Computed values

When NbWSSe3 [P3m1] is calculated with r2SCAN+D3(BJ), the a-axis lattice constant is 3.339 Å, the lattice parameter c is 12.79 Å, the calculated density is 7.341 g/cm^3, the nearest-neighbor distance averaged over all atoms is 2.522 Å, the shortest S–neighbor distance in the first coordination shell is 2.435 Å and the first-shell S bond distance (max.) is 2.435 Å.
When ZnGePAs [R3m, #160] is calculated with r²SCAN, the a-axis lattice constant is 3.927 Å, the lattice parameter c is 19.22 Å, the calculated density is 4.733 g/cm^3, the nearest-neighbor distance averaged over all atoms is 2.342 Å, the shortest As–neighbor distance in the first coordination shell is 2.504 Å and the first-shell As bond distance (max.) is 2.573 Å.
When Y2ZrN3 [I4/mmm, #139] is calculated with r²SCAN, the a-axis lattice constant is 3.384 Å, the lattice parameter c is 14.30 Å, the calculated density is 6.306 g/cm^3 and the nearest-neighbor distance averaged over all atoms is 2.317 Å.
When Ba2CN2BrI [Cm, #8] (at 3 gigapascals) is calculated with r²SCAN, the a-axis lattice constant is 10.60 Å, the b is 4.671 Å, the lattice parameter c is 7.480 Å, the calculated density is 4.701 g/cm^3, the nearest-neighbor distance averaged over all atoms is 2.253 Å and the shortest Br–neighbor distance in the first coordination shell is 3.305 Å.
When MgLaAg2 [Fm-3m, #225] is calculated with r²SCAN, the a-axis lattice constant is 7.230 Å, the calculated density is 6.659 g/cm^3 and the nearest-neighbor distance averaged over all atoms is 3.131 Å.
When KClF2 [R-3m, #166] is calculated with r²SCAN, the a-axis lattice constant is 4.339 Å, the lattice parameter c is 16.82 Å, the calculated density is 2.044 g/cm^3 and the nearest-neighbor distance averaged over all atoms is 2.073 Å.
We ran r²SCAN on Sn3Pb5O12 [P1, #1] and found that its a-axis lattice constant is 5.545 Å, its b is 7.532 Å, its lattice parameter c is 7.752 Å, its calculated density is 8.838 g/cm^3, its nearest-neighbor distance averaged over all atoms is 2.120 Å and its shortest O–neighbor distance in the first coordination shell is 2.009 Å.
When Ti5Pd [Cmmm, #65] (uniaxial strain ε = +2% along [100]) is calculated with r²SCAN, the a-axis lattice constant is 4.498 Å, the b is 13.84 Å, the lattice parameter c is 3.188 Å, the calculated density is 5.786 g/cm^3, the nearest-neighbor distance averaged over all atoms is 2.734 Å and the shortest Pd–neighbor distance in the first coordination shell is 2.704 Å.
When zinc blende InP is calculated with r²SCAN, the a-axis lattice constant is 5.905 Å, the calculated density is 4.703 g/cm^3, the nearest-neighbor distance averaged over all atoms is 2.557 Å and the d_min(In–any atom) is 2.557 Å. Experimentally, it has a = 5.86 Å (zinc blende, powder XRD) and a density of 4787 kg/m³ (cubic -43m).
When InGa3AsBi3 [Amm2, #38] ((001) plane strained biaxially by -0.5%) is calculated with r²SCAN, the a-axis lattice constant is 4.428 Å, the b is 8.840 Å, the lattice parameter c is 12.64 Å, the calculated density is 6.883 g/cm^3, the nearest-neighbor distance averaged over all atoms is 2.627 Å and the shortest Ga–neighbor distance in the first coordination shell is 2.504 Å.
We ran r²SCAN on CaPd2Sn [P4/mmm, #123] and found that its a-axis lattice constant is 4.706 Å, its lattice parameter c is 3.447 Å, its calculated density is 8.083 g/cm^3 and its nearest-neighbor distance averaged over all atoms is 2.917 Å.
When Sr2AuAs [Fm-3m, #225] is calculated with r²SCAN, the a-axis lattice constant is 7.615 Å, the calculated density is 6.726 g/cm^3, the nearest-neighbor distance averaged over all atoms is 3.297 Å and the d_min(Au–any atom) is 3.297 Å.